HSE06 run on erniggliite (As2S6SnTl2) finished: calculated electronic band gap = 1.65 eV; vs observed: band gap 1.68 eV (powder, diffuse reflectance)
HSE06 run on InSiTe3 [P-31m, trigonal] finished: calculated electronic band gap = 0.82 eV
HSE06 run on GaGeNaO4 [I-4, tetragonal] finished: calculated electronic band gap = 5.23 eV
HSE06 run on BaFS2Sb [Pmn2_1, orthorhombic] finished: calculated electronic band gap = 1.14 eV